Calculated properties

| Crystal | Symmetry | Theory | Remark | Result | experiment |
|---|---|---|---|---|---|
| orthorhombic SnLa₃Sb | #65 | r²SCAN+rVV10 | - | net spin moment 0.00 μ_B/atom | - |
| KPF6 | R-3 | r²SCAN+rVV10 | - | atomic volume 12.4 Å³ per atom | KPF6 (Pa-3): volume 14.32 Å³/atom (diffraction) |
| orthorhombic ScSBr | #63 | r2SCAN | - | atomic volume 29.1 Å³ per atom | - |
| Al2TeS4 | P42/mnm | r²SCAN+rVV10 | without LO-TO splitting | highest phonon wavenumber at q = 0 (without LO–TO splitting) 519 cm⁻¹ | - |